Calculated properties

DFT-PBEsol run on W(111) (#223), 4.0 Å slab finished: calculated bandgap energy = 0.00 eV; vs experiment: bulk W (β, Pm-3n): band gap 0 eV (a metal, no gap)
DFT-PBEsol run on SrSnS₃(010) (#62), 3.9 Å slab finished: calculated bandgap energy = 2.56 eV
PBE0@PBE run on phenacite-type Ge₃N₄(0001), 7.7 Å slab finished: calculated bandgap energy = 2.81 eV
optB88-vdW run on Zr₂CN(112̄0) (#166), 8.2 Å slab finished: calculated bandgap energy = 0.00 eV
DFT-PBE run on ordered BaZr₀.₅Ti₀.₅O₃ (#225) finished: calculated bandgap energy = 2.31 eV; vs experiment: BaZr0.5Ti0.5O3 (alloy, Pm-3m): band gap 3.3 eV (diffuse reflectance)
rVV10 run on Ta3Hf3Ti2Si8 (Pmm2) finished: calculated bandgap energy = 0.00 eV
PW91 run on WSi₂, thin film exposing the (001) face, thickness: approx. 12 Å finished: calculated bandgap energy = 0.00 eV
r2SCAN+rVV10 run on GeTiO₃ (#148) finished: calculated bandgap energy = 1.24 eV
r2SCAN+rVV10 run on NiAl(101̄0) (#166), 5.5 Å slab finished: calculated bandgap energy = 0.00 eV; vs experiment: bulk NiAl (CsCl structure, Pm-3m): band gap 0 eV (metallic, no gap)
HSE06@PBE run on Y₄O₄TeSe (#65) finished: calculated bandgap energy = 2.44 eV
HSE06@PBE run on BN(110) (#216), 16.7 Å slab finished: calculated bandgap energy = 4.01 eV; vs experiment: bulk BN (zincblende, F-43m): band gap 6.4 eV (300 K, indirect)
HSE06@PBE run on monoclinic HfO₂ (#14) finished: calculated bandgap energy = 5.87 eV; vs experiment: band gap 5.7 eV (monoclinic)
DFT (LDA) run on Si₂Ge₂H, nanosheet, F substituted for the outermost H atoms finished: calculated bandgap energy = 0.52 eV
PBE0@PBE run on SnGeO4 (P21/c), (010) surface, 7.5 Å film finished: calculated bandgap energy = 3.21 eV
HSE06@PBE run on InN, thin film exposing the (110) face, ~11 Å thick, outermost In replaced by Ga finished: calculated bandgap energy = 0.93 eV
MS2 run on TaGa₂Al, thin film exposing the (100) face, ~8 Å thick, outermost Al replaced by Tl finished: calculated bandgap energy = 0.00 eV
HSE06@PBE run on rock-salt LiF(110), 7.2 Å slab finished: calculated bandgap energy = 8.01 eV; vs experiment: bulk LiF (NaCl structure, Fm-3m): band gap 13.6 eV
DFT-PBEsol run on Ca₃NAs(001) (#62), 13.3 Å slab finished: calculated bandgap energy = 0.54 eV
DFT-PBEsol run on TiTaS₂(100) (#44), 6.6 Å slab finished: calculated bandgap energy = 0.00 eV
HSE03 run on AgLiCl2 (R-3m), (10-10) surface, 7.5 Å film finished: calculated bandgap energy = 3.43 eV
HSE06@PBE run on galena (PbS) (#225), (110) face, 16.7 Å slab finished: calculated bandgap energy = 1.36 eV; vs experiment: bulk PbS (Fm-3m): band gap 0.4 eV (bulk)
DFT (r2SCAN) run on rock-salt LaAs(110), 11.0 Å slab finished: calculated bandgap energy = 0.00 eV
rev-vdW-DF2 run on SnPtS2Se2 (C2/m), sheet, 1 layer finished: calculated bandgap energy = 1.26 eV
PBE0 run on MgHg₃SO₃ (#156) (remark: doubtful: the k-mesh, or the interpolation on it, may be too coarse) finished: calculated bandgap energy = 0.79 eV
DFT-PBEsol run on ordered CsAg₂Cl₂I₀.₅Br₀.₅ (#6) finished: calculated bandgap energy = 2.08 eV
HSE06@PBE run on Sn4Se3S5 (Cm) finished: calculated bandgap energy = 1.53 eV; vs experiment: SnS1.25Se0.75 (alloy, P-3m1): optical gap 1.71 eV (300 K, piezoreflectance)
PW91 run on Sc₂GaN₃(101̄0) (#164), 10.9 Å slab finished: calculated bandgap energy = 1.04 eV
PBE0@PBE run on NaYS₂ (#166) finished: calculated bandgap energy = 4.02 eV; vs experiment: NaYS2 (R-3m): band gap 4.01 eV (doped, band edge in photoluminescence excitation)
HSE03 run on spinel GeSi₂N₄ finished: calculated bandgap energy = 4.46 eV
rev-vdW-DF2 run on ordered PtS₀.₂₅Se₁.₇₅ (#6), nanosheet, 2 layers thick finished: calculated bandgap energy = 0.30 eV
hybrid DFT (HSE06) run on SnSSe (P21/m), sheet, 2 layers finished: calculated bandgap energy = 1.53 eV; vs experiment: SnSSe (alloy, P-3m1): band gap 1.59 eV (nanostructure, diffuse reflectance)
DFT-PBEsol run on TiO₂, thin film exposing the (110) face, thickness: approx. 12 Å finished: calculated bandgap energy = 2.27 eV